First-principles data

Task: estimate the PET-OMat-S (machine-learned potential) result for Cu2SrSiS3Se [P1, #1] (+1.6% isotropic strain within the (001) plane).
Answer: average volume per atom 22.0 Å3/atom

Task: estimate the PET-OMAD-S (machine-learned potential) result for AgYBaSTeSe [Cmc21, #36].
Answer: average volume per atom 26.5 Å3/atom

Task: estimate the HISS result for CuAgCaSi2 [I-4m2, #119] (pressure: 4.5 GPa).
Answer: average volume per atom 17.0 Å3/atom

Task: estimate the EAM (force field) result for Cu2Pt [Fm-3m, #225].
Answer: average volume per atom 14.5 Å3/atom

Task: estimate the r2SCAN meta-GGA result for β-AgMgSb.
Answer: average volume per atom 22.2 Å3/atom
Measurements on AgMgSb (I-4c2) find a volume of 22.27 Å³/atom (diffraction).

Q: What does PET-OMAD-S+D3(BJ) (machine-learned potential) give for BeSe [P4/nmm, #129]?
A: The average volume per atom is 16.9 Å3/atom.

Q: What does r2SCAN meta-GGA give for ZnSe [P42/mnm, #136]?
A: The average volume per atom is 23.9 Å3/atom.
Experimentally, ZnSe (F-43m) has a volume of 22.76 Å³/atom (diffraction).

Task: estimate the r2SCAN meta-GGA result for InB3N4 [P-43m, #215].
Answer: average volume per atom 8.0 Å3/atom

Q: What does HSE06 hybrid DFT give for HfSc2O [Cmmm, #65]?
A: The average volume per atom is 17.4 Å3/atom.

Task: estimate the DFT (PBEsol) result for SnNiAg2 [P4/mmm, #123].
Answer: average volume per atom 16.1 Å3/atom

Q: What does HSE06 hybrid DFT give for AlNaCs2F6 [Fm-3m, #225]?
A: The average volume per atom is 16.3 Å3/atom.
Measurements on AlNaCs2F6 (R-3m) find a volume of 16.46 Å³/atom (diffraction).

Q: What does HSE06 hybrid DFT give for 2H-GaAs?
A: The average volume per atom is 22.9 Å3/atom.
When GaAs (F-43m) is measured, the volume is 22.59 Å³/atom (diffraction).

Task: estimate the SevenNet-l3i5 (machine-learned potential) result for SnCdBr6 [R-3, #148].
Answer: average volume per atom 31.4 Å3/atom

Q: What does SevenNet-0 (machine-learned potential) give for ZrHf3N3 [R3m, #160]?
A: The average volume per atom is 13.5 Å3/atom.

Q: What does PET-OMAD-S (machine-learned potential) give for CaCd2Sb2 [P-3m1] (at 2 GPa)?
A: The average volume per atom is 26.7 Å3/atom.
In experiments on CaCd2Sb2 (P-3m1) at ambient pressure, the volume is 28.44 Å³/atom (diffraction).

Q: What does BEEF-vdW give for ZnAg3Zr4Bi4 [I4mm]?
A: The average volume per atom is 24.7 Å3/atom.